C5H9NO3 (P21/c): theory against experiment

### Volume
| source | value | notes |
|---|---|---|
| r2SCAN+rVV10 | 7.96 Å³/atom | calculated |
| lab | 8.62 Å³/atom | 295 K, diffraction |
| lab | 9.24 Å³/atom | 150 K, diffraction |